## Mn3B10 (space group P-1)
r²SCAN results
total magnetic moment per atom: 0.0 μ_B/atom

## 2H-gadolinium diiodide
r²SCAN+rVV10 results
max. atomic moment: 7.41 μB
magnetisation μ0M: 0.00 T
energy by which FM order is favored over the best competing order: 0.0 meV per magnetic atom
lab value: saturation moment per atom 2.443 μB (powder, magnetisation)

## Sc2Cu2In (space group P4/mbm)
r²SCAN results
total magnetic moment per atom: 0.0 μ_B/atom

## KTaV2O8 (space group P-3m1)
r²SCAN results
mean atomic volume: 16 Å³ per atom

## Ca3Fe7O13 (space group Cm)
r²SCAN+U results
total magnetic moment per atom: 0.0 μ_B/atom

## PdGeS (space group Pmn21)
r²SCAN+rVV10 results
density ρ: 6.67 g cm⁻³
E_coh per atom: 4.34 eV atom⁻¹
DOS(EF): 0.084 per eV per atom

## CsCd3AlTe5 (space group Cm)
HSE results
calculated Eg^dir: 1.46 eV

## KTaSe3 (space group C2221)
HSE results
density ρ: 5.28 g cm⁻³